Computed values

MACE-MPA-0 (machine-learned potential) gives Ga6NP2As3 [P3m1] a shear modulus (Hill average) of 29.36 GPa, a Young's modulus (Hill average) of 77.76 GPa, an elastic constant C11 of 108.6 GPa, an elastic constant C12 of 64.33 GPa, an elastic constant C13 of 43.28 GPa and an elastic constant C33 of 145.0 GPa.

PBEsol gives Mg1 Sn1 [Fm-3m] (remark: without LO-TO splitting) a highest zone-center phonon of 210 cm-1.

MACE-MPA-0 (machine-learned potential) gives Ag1 Br1 I1 Li1 [R3m] (remark: without LO-TO splitting) a highest zone-center phonon of 189 cm-1.

PBEsol predicts that Bi4 Pb7 Se13 [C2/m] (-1% [100] uniaxial strain) has a lattice constant a of 13.86 Å, a lattice constant b of 4.221 Å, a lattice constant c of 23.52 Å, a density of 8.052 g/cm³, a mean distance to the nearest neighbour of 2.887 Å and a shortest distance from Se to its first shell of neighbours of 2.772 Å. In experiments on Bi4 Pb7 Se13 (C2/m), a = 13.991, b = 4.262, c = 23.432 Å (300 K, on the paper's own axes). In experiments on unstrained Bi4 Pb7 Se13 (monoclinic, C2/m), the density is 8.06 g/cm³ (single crystal, 100 K, X-ray density).

PET-OMAD-S (machine-learned potential) gives GaAl2P3 [P3m1] (-0.5% biaxial strain in the (11-20) plane) an energy relative to the unstrained cell of 0.513 meV/atom and a mean in-plane stress, positive in tension of -0.818 GPa.

r²SCAN predicts that Al5 Cu2 Ni1 [Pmm2] (fixed NiAg2Al5 cell) has a density of states within about 0.2 eV of the Fermi level of 0.357 states/eV per atom.

MACE-MPA-0+D3(BJ) (machine-learned potential) gives O6 Sc1 Ta1 Ti1 [P42nm] a formation energy of -3.3 eV/atom.

SevenNet-0+D3(BJ) (machine-learned potential) predicts that ordered WS0.5Se0.5Te [P3m1] (+1.5% isotropic strain within the (0001) plane) has a volume of 22 Å³/atom.

PBEsol predicts that Fe5 Ni2 Pt3 [P4/mmm] (-0.75% [100] uniaxial strain) has a volume of 12 Å³/atom.

PBE gives Ge1 Sn2 Te3 [P-3m1] (+2.4% [1-100] uniaxial strain) a volume of 31 Å³/atom.

rVV10 predicts that Se4 Te4 V3 W1 [P3m1] has a magnetic moment of 0.2 μB/atom.

PBE gives Ge2 O6 Ti1 [C222] a volume of 18 Å³/atom.

PBEsol predicts that a sheet of ordered AlTe0.5Se0.5 has a calculated smallest direct gap of 1.819 eV.

PBEsol gives Ba8 H2 O1 Sb4 [I4/mmm] ((001) in-plane biaxial strain of +2.4%, no out-of-plane cell relaxation) a mean distance to the nearest neighbour of 2.936 Å, a shortest distance from Sb to its first shell of neighbours of 3.406 Å and a longest distance from Sb to its first shell of neighbours of 4.180 Å.

SevenNet-l3i5 (machine-learned potential) predicts that ilmenite-type MnSnO3 [R-3] (-0.75% isotropic strain within the (0001) plane) has a volume of 12 Å³/atom. Experimentally, unstrained MnSnO3 (R-3) has a volume of 12.02 Å³/atom (diffraction).

PBEsol predicts that Li6SbBi [R-3m] has a hole mass (harmonic mean over directions) of 0.222 m_e, a shear modulus (Hill average) of 25.68 GPa, a Young's modulus (Hill average) of 60.81 GPa, an elastic constant C11 of 82.70 GPa and an elastic constant C12 of 12.97 GPa.

PBE0@PBE gives Cd1 O3 Zn2 [Cm] a calculated smallest direct gap of 2.524 eV.

PBEsol gives Li7 Mg1 [P-6m2] ((0001) in-plane biaxial strain of +2.4%, no out-of-plane cell relaxation) (remark: doubtful: the k-mesh, or the interpolation on it, may be too coarse) an energy relative to the unstrained cell of 3.077 meV/atom and a mean in-plane stress, positive in tension of 0.880 GPa.

PBE predicts that a sheet of CuF2 (+2.4% biaxial strain in its plane) has a magnetic moment of 0.3 μB/atom.

PET-OMat-S (machine-learned potential) gives Al2 Co1 Ni1 [Pm] a shear modulus (Hill average) of 64.57 GPa, a Young's modulus (Hill average) of 171.2 GPa, a highest zone-centre vibration of the computed cell of 366.6 cm⁻¹, an energy relative to the P2/m order of 1.884 meV/atom, a Poisson's ratio (Hill average) of 0.326 and a longitudinal speed of sound in a polycrystal of 6.442 km/s.

PBE predicts that Mg1 O6 Pt1 Sr3 [R-3c] has a volume of 14 Å³/atom. In experiments on it, the volume is 13.56 Å³/atom (293 K, diffraction).

PBEsol gives zinc-blende GaSb a volume of 29 Å³/atom.

PBEsol predicts that KFeCl3 [Pnma] (+1.5% biaxial strain in the (010) plane) has a volume of 23 Å³/atom. Experimentally, unstrained KFeCl3 (Pnma) has a volume of 23.71 Å³/atom (diffraction).

PW91 predicts that Na2H2SbI [Pm] (remark: doubtful) has a hole mass (harmonic mean over directions) of 0.833 m_e.

GFN1-xTB (tight binding) predicts that ordered Si0.5Ge0.5 [Pmma] (-0.5% isotropic strain within the (001) plane) (remark: without LO-TO splitting) has a highest zone-center phonon of 437 cm-1. In experiments on Si0.5Ge0.5 (diamond-type random alloy, Fd-3m), the highest zone-centre phonon is 490 cm⁻¹ (film, 300 K, Raman scattering).

B3PW91 gives WMoSe2Te2 [P-6m2] a calculated band gap of 1.2 eV.

PBEsol gives Cu4 K1 Se3 [P4/mmm] (-1.2% [100] uniaxial strain) a density of states within about 0.2 eV of the Fermi level of 0.391 states/eV per atom, an energy relative to the unstrained cell of 0.430 meV/atom and a uniaxial stress, positive in tension of -0.590 GPa.

PET-OMAD-S (machine-learned potential) gives GaInPSb [Pmm2] a volume of 27 Å³/atom.

r²SCAN predicts that rutile-type CoF2 (remark: doubtful) has a calculated smallest direct gap of 1.797 eV.

PBEsol predicts that Cs2AgBiBr6 double perovskite (remark: without LO-TO splitting) has a highest zone-center phonon of 175 cm-1. In experiments on it, the highest zone-centre phonon is 175 cm⁻¹ (single crystal, Raman spectroscopy at 532 nm).

PET-MAD-S 1.6 (machine-learned potential) gives Bi1 Pb2 S6 Sc1 [Fm-3m] a volume of 26 Å³/atom.

WC gives Ga2MoO6 [P42/mnm] a calculated band gap of 0.6 eV.